How well do first-principles methods describe tetragonal perovskite PbTiO3?

Young's modulus
- calculated, rev-vdW-DF2: 119.6 GPa
- calculated, GGA-PBEsol: 115.2 GPa
- calculated, PBE+U: 93.85 GPa
- calculated, r²SCAN: 110 GPa
- calculated, MACE-MPA-0 (machine-learned potential): 104.8 GPa
- calculated, DFT-LDA: 148.9 GPa
- calculated, GGA-PBE: 95.86 GPa
- calculated, PET-MAD-S 1.6+D3(BJ) (machine-learned potential): 123 GPa
- calculated, PET-OMAD-S (machine-learned potential): 107.9 GPa
- calculated, r2SCAN+U: 108 GPa
- calculated, r2SCAN+rVV10: 133 GPa
- experiment: 81 GPa (298 K)

Formation energy
- calculated, r2SCAN, corrected for spin-orbit coupling: -2.479 eV/atom
- calculated, revPBE: -2.163 eV/atom
- calculated, WC: -2.566 eV/atom
- calculated, SCAN: -2.611 eV/atom
- calculated, DFT-LDA: -2.588 eV/atom
- calculated, rVV10: -2.519 eV/atom
- calculated, r²SCAN: -2.554 eV/atom
- calculated, PBE0: -2.401 eV/atom
- calculated, GGA-PBE: -2.316 eV/atom
- calculated, r2SCAN+D3: -2.569 eV/atom
- calculated, HSE: -2.376 eV/atom
- calculated, GGA-PBEsol: -2.405 eV/atom
- calculated, r2SCANh: -2.554 eV/atom
- calculated, SevenNet-l3i5+D3(BJ) (machine-learned potential): -2.37 eV/atom
- experiment: -286.5 kcal/mol, or -2.485 eV/atom (formation enthalpy, distorted CaTiO3 type, 298 K)
- experiment: -1198.7 kJ/mol, or -2.4847 eV/atom (formation enthalpy, macedonite, 298.15 K)
- experiment: -1191 kJ/mol, or -2.468 eV/atom (formation enthalpy, single crystal, 298 K, Knudsen effusion mass spectrometry with DSC heat capacities)

Static dielectric constant
- calculated, revPBE+U: 25.93
- calculated, r²SCAN: 39.97
- calculated, GGA-PBEsol: 77.68
- calculated, GGA-PBE: 32.92
- calculated, r2SCAN+rVV10: 69.5
- calculated, HSE: 30
- experiment: 200 (tetragonal perovskite, 298 K)
- experiment: 190 (ceramic, bulk)
- experiment: 210 (298 K)

Lattice thermal conductivity at 300 K
- calculated, Boltzmann equation in r2SCAN: 5.7 W/(m K)
- calculated, Boltzmann equation in r2SCAN+U: 5.71 W/(m K)
- calculated, GGA-PBEsol: 4.719 W/(m K)
- calculated, Boltzmann equation in PBEsol: 4.75 W/(m K)
- calculated, Boltzmann equation in the hybrid HSE06, by the Boltzmann equation in HSE06: 5.2 W/(m K)
- calculated, r²SCAN: 5.661 W/(m K)
- experiment: 5.03 W/(m K) (thermal conductivity, 300 K)
- experiment: 2 W/(m K) (thermal conductivity, single crystal)